{"formula": "WHfO5", "sg": "#51", "case": "Ta-for-W substitution, 1 of 4 replaced", "xc": "GGA-PBEsol", "computed maximum gap around the Fermi energy [eV]": 0.728, "computed energy gap between occupied and unoccupied states [eV]": 0.000}
{"formula": "ZnMgO2", "sg": "#156", "case": "Cu-for-Zn substitution (site 1 of 2), 1 of 8 replaced", "expt.": "ZnMgO2 (alloy, P63mc): band gap = 4.5 eV (film)", "xc": "GGA-PBEsol", "computed maximum gap around the Fermi energy [eV]": 0.809, "computed energy gap between occupied and unoccupied states [eV]": 0.000}
{"formula": "Cd2HgSeTe2", "sg": "P3m1", "case": "neutral Se vacancy, 24-atom cell", "xc": "HSEsol", "computed maximum gap around the Fermi energy [eV]": 0.996, "computed energy gap between occupied and unoccupied states [eV]": 0.996}
{"formula": "AlGaSb2", "sg": "#156", "case": "neutral Al antisite on the Ga site, supercell size: 36 atoms", "xc": "B3LYP", "computed maximum gap around the Fermi energy [eV]": 1.458, "computed energy gap between occupied and unoccupied states [eV]": 1.458}